DFT results

ZnMg₂O₃ [Immm] by SevenNet-l3i5 (machine-learned potential) → formation energy from the elements -2.24 eV/atom
ordered Mo₀.₂₅W₀.₇₅S₂ [R3m], -1.5% biaxial strain in the (0001) plane by PBE+D3(BJ) (remark: without LO-TO splitting) → highest Γ-point phonon frequency 451 cm^-1
GaAlN2 [P3m1], -2% biaxial strain in the (0001) plane by PET-OMat-S (machine-learned potential) → E_strained − E_unstrained 12.39 meV/atom, mean in-plane stress σ∥ (positive = tensile) -9.239 GPa
ordered AlP₀.₆₂₅As₀.₃₇₅ [Pm] by DFT-PBE → average of the 4 shortest interatomic distances from the Al site 2.420 angstrom
Ge2PBr, sheet, +1% biaxial strain in its plane by HSE03 → calculated minimum vertical band gap 1.584 eV
CoIr [Pm], -3% biaxial strain in the (010) plane by DFT-PBE → volume per atom 12.4 Å3/atom
InCu₂ScO₄ [P-3m1] by DFT (r2SCAN) → hole effective mass (harmonic mean over directions) 2.712 mₑ, G_VRH 44.38 GPa, Hill-averaged Young's modulus 120.8 GPa, single-crystal elastic constant C11 206.0 GPa, single-crystal elastic constant C12 77.18 GPa
Al₂Si₂O₇ [C2/c] by revPBE (remark: doubtful: it includes the strain energy of another functional's geometry) → formation energy from the elements -2.72 eV/atom; vs experimental value: Al2Si2O7 (metakaolinite): formation enthalpy -792.7 kcal/mol, or -3.125 eV/atom (298 K)
half-Heusler MgNiBi [F-43m], at 2 GPa by DFT-PBE → volume per atom 20.0 Å3/atom
In₂NP [R-3m] by DFT-PBEsol → volume per atom 16.4 Å3/atom
ordered Ge₀.₂₅Si₀.₇₅ [P-4m2] by HSEsol → calculated minimum vertical band gap 1.143 eV
ordered GeSe₀.₇₅S₀.₂₅ [Pm] by rev-vdW-DF2 → cell parameter a 4.391 angstrom, lattice constant b 3.835 angstrom, c lattice constant 10.85 angstrom, density 5.084 g cm⁻³, average nearest-neighbor distance ⟨dNN⟩ 2.542 angstrom
YLuAl4C4 [P4/m] by PET-MAD-S 1.6 (machine-learned potential) → formation energy from the elements 0.08 eV/atom
BiSb [P2₁/m] by PBE+D3 → volume per atom 33.6 Å3/atom
ordered SnS₀.₆Se₁.₄ [Cm] by PET-OMat-S+D3(BJ) (machine-learned potential) → formation energy from the elements -0.42 eV/atom
InK₃Cl₆ [Fm-3m], at 4.5 GPa by PET-MAD-S 1.6 (machine-learned potential) → volume per atom 27.4 Å3/atom; vs experimental value: InK3Cl6 (P21/c) at ambient pressure: volume 27.65 Å³/atom (295 K, diffraction)
AgCs₅Te₃ [P-62m] by DFT-PBEsol → density 4.073 g cm⁻³, average nearest-neighbor distance ⟨dNN⟩ 3.301 angstrom, cell parameter a 9.995 angstrom, c lattice constant 5.444 angstrom, d_avg (Cs site to first-shell neighbours) 3.775 angstrom
Ag₂TlPS₄ [I-42m] by LAK → hole effective mass (harmonic mean over directions) 0.529 mₑ
Na₆GeTe [P-6m2] by optB88-vdW → DOS within ~0.2 eV of EF 0.246 states/eV per atom
NbSrPS₆ [P312] by RPBE (remark: doubtful: it includes the strain energy of another functional's geometry) → formation energy from the elements -0.64 eV/atom
Sn₂PbSrO₆ [I-42m] by DFT (r2SCAN) → calculated minimum vertical band gap 2.287 eV
HgSnSeTe [R3m] by DFT-PBEsol → density 8.244 g cm⁻³, average nearest-neighbor distance ⟨dNN⟩ 2.948 angstrom, cell parameter a 4.237 angstrom, c lattice constant 20.44 angstrom, average of the 6 shortest interatomic distances from the Hg site 2.975 angstrom
AlYLa₂O₆ [P4/mmm], on the lattice of La2ScAlO6 by DFT-PBEsol → average nearest-neighbor distance ⟨dNN⟩ 2.040 angstrom, average of the 6 shortest interatomic distances from the Y site 2.014 angstrom
Sr2Fe2OS2F2 [I4/mmm] by DFT-PBE → cell parameter a 4.031 angstrom, c lattice constant 18.26 angstrom, density 4.534 g cm⁻³, average nearest-neighbor distance ⟨dNN⟩ 2.361 angstrom, minimum distance from F to its nearest neighbors 2.490 angstrom, longest F bond length in the first coordination shell 2.490 angstrom; vs experimental value: a = 4.036, c = 17.991 Å (tetragonal layered oxychalcogenide, 300 K, neutron powder diffraction)
MgZn2O3 [I-4m2], +2.4% biaxial strain in the (001) plane by SevenNet-l3i5 (machine-learned potential) → lowest optical-branch frequency at the BZ center (negative for an imaginary mode) 123.8 cm^-1
tungstenite (WS₂) [P6₃/mmc] by B3PW91 → calculated energy gap 1.99 eV; vs experimental value: band gap 1.4 eV (layered van der Waals crystal, 300 K, ionic liquid-gated ambipolar transistor transfer curves)
WC-type NbN [P-6m2], +2% uniaxial strain along [1-100] by DFT-PBEsol → lowest optical-branch frequency at the BZ center (negative for an imaginary mode) 515.4 cm^-1
Zr2HfN3 [Immm] by DFT (r2SCAN) → DOS within ~0.2 eV of EF 0.316 states/eV per atom
t-ZrO₂, +1% uniaxial strain along [001] by GW (G0W0 from LDA) → calculated minimum vertical band gap 5.881 eV; vs experimental value: ZrO2 (tetragonal, P42/nmc): smallest direct gap 5.87 eV (film, nanostructure, 5 nm layers in Al2O3 nanolaminate, Al2O3 absorption subtracted, optical transmission and reflection)
ordered Zn₀.₅Cd₀.₅Al₂Se₄ [C2] by r2SCAN+rVV10 → effective mass of electrons 0.21 mₑ
RuMnCl6, sheet by AM05 (remark: doubtful) → ionization potential (IP) 5.89 eV
PdBa₂O₃ [Immm], -1.5% biaxial strain in the (001) plane by DFT (r2SCAN) → E_strained − E_unstrained 5.721 meV/atom, mean in-plane stress σ∥ (positive = tensile) -3.355 GPa